With GW (G0W0@r²SCAN), we obtain for ZnMoO4 (P-1) a computed least direct gap of 6.00 eV, a quasiparticle weight at valence top of 0.76, a quasiparticle weight at conduction bottom of 0.79, a computed band gap with spin-orbit coupling of 5.93 eV and a computed least direct gap with spin-orbit coupling of 5.99 eV. Experiment gives it an optical gap of 3.96 eV (roughly, as the cut-off of a 2 mm thickness, at an unstated temperature, by optical transmission, on a single crystal). With HSE, we obtain for C<sub>9</sub>H<sub>13</sub>NOS<sub>2</sub> (P2<sub>1</sub>/m, monoclinic) a computed least direct gap of 3.84 eV and a computed band gap with spin-orbit coupling of 3.77 eV. Calculations on Bi<sub>2</sub>CoPdO<sub>6</sub> (P2<sub>1</sub>/c, monoclinic) with HSE yield a computed least direct gap of 1.85 eV and a computed band gap with spin-orbit coupling of 1.79 eV. With HSE, we obtain for Ag5PdF8 (I-4) a computed least direct gap of 1.20 eV. Calculations on Rb<sub>3</sub>Ca<sub>2</sub>I<sub>2</sub>Cl<sub>5</sub> (I4/mmm, tetragonal) with r²SCAN+rVV10 yield a computed least direct gap of 4.80 eV and a computed band gap with spin-orbit coupling of 4.50 eV. Calculations on AsP (P2<sub>1</sub>/m, monoclinic) with HSE yield a computed least direct gap of 1.11 eV, a computed band gap with spin-orbit coupling of 0.23 eV and a computed least direct gap with spin-orbit coupling of 1.10 eV. As measured, AsP (alloy, Cmce) has a band gap of 0.23 eV (FTIR absorption). As measured, P0.5As0.5 (alloy, Cmce) has a band gap of 0.26 eV (absorption edge from polarised infrared reflection). With r²SCAN+U, we obtain for NaLiMoF<sub>6</sub> (C2/c, monoclinic) a computed least direct gap of 2.06 eV. With HSE, we obtain for RbNpGeO<sub>5</sub> (C2/c, monoclinic) a computed least direct gap of 3.25 eV. With GW (G0W0@r²SCAN), we obtain for CuAu-ordered In<sub>0.5</sub>Al<sub>0.5</sub>As (P-4m2, tetragonal) a computed least direct gap of 1.72 eV, a quasiparticle weight at valence top of 0.77, a quasiparticle weight at conduction bottom of 0.79, a computed band gap with spin-orbit coupling of 1.62 eV and a computed least direct gap with spin-orbit coupling of 1.62 eV. With HSE, we obtain for C<sub>12</sub>H<sub>16</sub>N<sub>6</sub>O<sub>6</sub> (P2<sub>1</sub>/c, monoclinic) a computed least direct gap of 3.05 eV and a computed band gap with spin-orbit coupling of 3.05 eV. With HSE, we obtain for EuCrF<sub>6</sub> (Fm-3m, cubic) a computed least direct gap of 3.14 eV. With HSE, we obtain for C<sub>30</sub>H<sub>22</sub>N<sub>4</sub>O<sub>8</sub> (P-1, triclinic) a computed least direct gap of 3.59 eV and a computed band gap with spin-orbit coupling of 3.56 eV. Calculations on FeCr(PO<sub>4</sub>)<sub>2</sub> (R3, rhombohedral) with HSE yield a computed least direct gap of 3.60 eV. With HSE, we obtain for KHo(CO3)2 (C2/c) (remark: 4f levels left out) a computed least direct gap of 6.28 eV. Calculations on RbNa<sub>2</sub>BiF<sub>6</sub> (R3, rhombohedral) with HSE yield a computed least direct gap of 6.37 eV, a computed band gap with spin-orbit coupling of 5.72 eV and a computed least direct gap with spin-orbit coupling of 5.78 eV. With HSE, we obtain for K2VS2F (P-3m1) a computed least direct gap of 2.16 eV. Calculations on HfZr<sub>2</sub>Ni<sub>4</sub>Bi<sub>4</sub> (I-42m, tetragonal) with HSE yield a computed least direct gap of 1.24 eV, a computed band gap with spin-orbit coupling of 0.53 eV and a computed least direct gap with spin-orbit coupling of 1.01 eV. With r²SCAN+U, we obtain for LiPbVCl<sub>6</sub> (P312, trigonal) a computed least direct gap of 1.58 eV and a computed band gap with spin-orbit coupling of 1.50 eV. With HSE, we obtain for barium hexafluororhodate(IV) (R-3, rhombohedral) a computed least direct gap of 2.36 eV. With GW (G0W0@r²SCAN), we obtain for SmMg2H7 (P41212) (remark: 4f levels left out) a computed least direct gap of 4.39 eV, a quasiparticle weight at valence top of 0.78 and a quasiparticle weight at conduction bottom of 0.81. With HSE, we obtain for Rb<sub>5</sub>GeP<sub>3</sub> (Pnma, orthorhombic) a computed least direct gap of 1.63 eV and a computed band gap with spin-orbit coupling of 1.46 eV. Calculations on FeAs<sub>2</sub>O<sub>6</sub> (C2/m, monoclinic) with GW (G0W0@r²SCAN) yield a computed least direct gap of 2.13 eV, a computed band gap with spin-orbit coupling of 2.13 eV, a quasiparticle weight at valence top of 0.67 and a quasiparticle weight at conduction bottom of 0.81. Calculations on FrTbZnSe<sub>3</sub> (Cmcm, orthorhombic) with HSE (remark: 4f levels left out) yield a computed least direct gap of 2.98 eV, a computed band gap with spin-orbit coupling of 2.86 eV and a computed least direct gap with spin-orbit coupling of 2.86 eV. Calculations on Ca2InGaS5 (Cmc21) with r²SCAN yield a computed least direct gap of 2.43 eV. Calculations on CsNpGe<sub>2</sub>Br<sub>8</sub> (R-3, rhombohedral) with HSE yield a computed least direct gap of 3.12 eV. With GW (G0W0@r²SCAN), we obtain for Ba<sub>2</sub>Si<sub>5</sub>N<sub>8</sub> (Pmn2<sub>1</sub>, orthorhombic) a computed least direct gap of 4.69 eV, a quasiparticle weight at valence top of 0.79, a quasiparticle weight at conduction bottom of 0.84, a computed band gap with spin-orbit coupling of 4.69 eV and a computed least direct gap with spin-orbit coupling of 4.69 eV. Experiment gives Ba2Si5N8 (Pmn21) an optical gap of 3.98 eV (approximate) and an optical gap of 4.0 eV (reflection spectrum). With r²SCAN+U+rVV10, we obtain for K<sub>2</sub>MnSnBr<sub>6</sub> (R-3, rhombohedral) a computed least direct gap of 2.87 eV and a computed band gap with spin-orbit coupling of 2.75 eV. Calculations on Na<sub>2</sub>CdPtO<sub>4</sub> (P2/m, monoclinic) with HSE yield a computed least direct gap of 2.80 eV, a computed band gap with spin-orbit coupling of 2.32 eV and a computed least direct gap with spin-orbit coupling of 2.81 eV. Calculations on Ra<sub>2</sub>Mn<sub>3</sub>Bi<sub>2</sub>O<sub>2</sub> (I4/mmm, tetragonal) with HSE yield a computed least direct gap of 0.94 eV. Calculations on platinum(II) sulfate (C2/c, monoclinic) with HSE yield a computed least direct gap of 3.66 eV, a computed band gap with spin-orbit coupling of 3.56 eV and a computed least direct gap with spin-orbit coupling of 3.56 eV. Calculations on K<sub>2</sub>SrCdF<sub>6</sub> (P2<sub>1</sub>/c, monoclinic) with r²SCAN yield a computed least direct gap of 5.93 eV. With HSE, we obtain for Sr<sub>6</sub>GeO<sub>8</sub> (Fm-3m, cubic) a computed least direct gap of 3.34 eV and a computed band gap with spin-orbit coupling of 3.18 eV.